## Hf2SnPtS8 (space group P2/m), -2.4% uniaxial strain along [100], other dimensions held
revPBE results
calculated band gap: 0.62 eV

## Na2TaNbO6 (space group R3), -1.5% biaxial strain in the (0001) plane
PBE0@PBE results
calculated band gap: 6.98 eV

## cubic Laves phase LaAl2 (space group Fd-3m)
rSCAN results
calculated band gap: 0.00 eV
observed: band gap = 0 eV (a metal, no gap)

## β-HgS (space group No. 216)
HSE06 results
calculated band gap: 0.42 eV
observed: HgS (F-43m): optical gap = 0.54 eV (film, absorption edge from transmission and reflection)

## Al3N2As (space group Imm2)
PBE+D4 results
calculated band gap: 0.00 eV

## Au₂InSb₂ (space group No. 139)
PBE results
calculated band gap: 0.00 eV

## Ni₆PtFe (space group No. 123), +1.2% shear strain between [110] and [001]
PBEsol results
calculated band gap: 0.00 eV

## Ti₂N₂ClBr (space group No. 25)
GW (G0W0 from PBE) results
calculated band gap: 1.48 eV

## Al₂Cu₅Pt (space group No. 166)
PBEsol results
calculated band gap: 0.00 eV

## TaWCN (space group Pmm2), +3% uniaxial strain along [001]
rev-vdW-DF2 results
calculated band gap: 0.00 eV

## PbMgO₃ (space group No. 161), at 5 GPa
PBEsol results
calculated band gap: 1.11 eV

## ordered Si₀.₅Ge₀.₅ (space group No. 119)
rVV10 results
calculated band gap: 0.00 eV
observed: Si0.5Ge0.5 (alloy, amorphous): optical gap = 1.43 eV (film, hydrogenated a-Si,Ge:H, about 50 at.% Ge, magnetron sputtered, Tauc plot)

## ErSi2 (space group P6/mmm)
r²SCAN results
calculated band gap: 0.00 eV

## Ge₂Si₉C (space group No. 156)
HSE06 results
calculated band gap: 0.00 eV

## ordered ZnS₀.₇₅Se₀.₂₅ (space group No. 156)
B3LYP results
calculated band gap: 2.98 eV

## Hf2ZrMoN4 (space group Pmm2)
HSE06 results
calculated band gap: 0.00 eV

## AlIn₅P₆ (space group No. 6), -2% biaxial strain in the (001) plane
PBE results
calculated band gap: 0.82 eV

## Nb₂LiNaO₆ (space group No. 146), -3.6% biaxial strain in the (0001) plane
HSE06@PBE results
calculated band gap: 5.18 eV

## ZrHfSr₂O₆ (space group No. 87)
HSE06@PBE results
calculated band gap: 5.64 eV

## GaCuAsCl (space group No. 24), -2.4% biaxial strain in the (100) plane, other dimensions held
HSE06 results
calculated band gap: 1.34 eV

## CuCd2GaTe4 (space group Cm)
PBE results
calculated band gap: 0.00 eV

## SnCs₂Br₃I₃ (space group No. 160), +2% biaxial strain in the (11-20) plane
r²SCAN results
calculated band gap: 0.94 eV
observed: unstrained SnCs2Br3I3 (cubic, Fm-3m): band gap = 1.43 eV

## Rh5B4 (space group P63/mmc), at 10 GPa
PBE results
calculated band gap: 0.00 eV

## ordered Sn₀.₂₅Si₀.₇₅ (space group No. 115), on the lattice of GeSi3
rSCAN results
calculated band gap: 0.17 eV